Simulation summary

InGaSbCl in P3m1, on the lattice of InGaSbBr by rev-vdW-DF2 -> theoretical energy band gap 0.00 eV
Zn2Nb in Fd-3m by r2SCAN+SOC -> theoretical energy band gap 0.00 eV
Sr4GeBr4 in P-43m by DFT-PBEsol (remark: doubtful: the gap is so narrow that the bands may be crossed or inverted) -> theoretical energy band gap 0.08 eV
InAuCs2Br6 in Fm-3m by PBE+D3 -> theoretical energy band gap 0.00 eV
CuPt-ordered InP0.5As0.5 in R3m by PBE+SOC -> theoretical energy band gap 0.00 eV
Pb2Si3CGe4 in R3m, at 4.5 gigapascals by r2SCAN+rVV10 -> theoretical energy band gap 0.00 eV
PtS2 in P-3m1 by r2SCAN+rVV10 (remark: doubtful: it relaxed to a cell whose proportions differ from the given one's by over 8%) -> theoretical energy band gap 0.82 eV; vs expt.: band gap 0.95 eV
Bi2Sr2Se5 in P-3m1 by DFT (LDA) -> theoretical energy band gap 0.50 eV
Fe3Co3Ga2C in P4mm, +1% biaxial strain in the (001) plane, other dimensions held by DFT-PBE -> theoretical energy band gap 0.00 eV
ordered Mg0.5Zn0.5O in P-4m2 by DFT-r2SCAN -> theoretical energy band gap 2.40 eV; vs expt.: Mg0.5Zn0.5O (alloy, P63mc): band gap 4.5 eV (film)
SrPbTi2O6 in I-42m, +2% uniaxial strain along [001] by DFT-PBE -> theoretical energy band gap 1.82 eV; vs expt.: Pb0.5Sr0.5TiO3 (alloy): optical gap 3.55 eV (film)
Cs2PtCl6 in Fm-3m, +0.75% uniaxial strain along [001] by AM05 -> theoretical energy band gap 1.96 eV; vs expt.: unstrained Cs2PtCl6 (Fm-3m): optical gap 2.16 eV (powder)
Ni3PdSi4 in Pm, -1.2% uniaxial deformation along [001] by DFT-r2SCAN -> theoretical energy band gap 0.00 eV
Al4SrO7 in C2/c by rSCAN -> theoretical energy band gap 4.47 eV; vs expt.: Al4SrO7 (C2/c): optical gap 5.11 eV (powder, doped with 15% Dy3+, combustion synthesis, UV absorption)
SrLi2GeS4 in I-42m, +1.6% biaxial strain in (001), no Poisson relaxation by GLLB-SC -> theoretical energy band gap 3.73 eV; vs expt.: unstrained SrLi2GeS4 (I-42m): band gap 3.75 eV (powder, optical absorption edge)
α-CoNaO2, +0.8% uniaxial deformation along [1-100] by DFT-HSE06 -> theoretical energy band gap 4.02 eV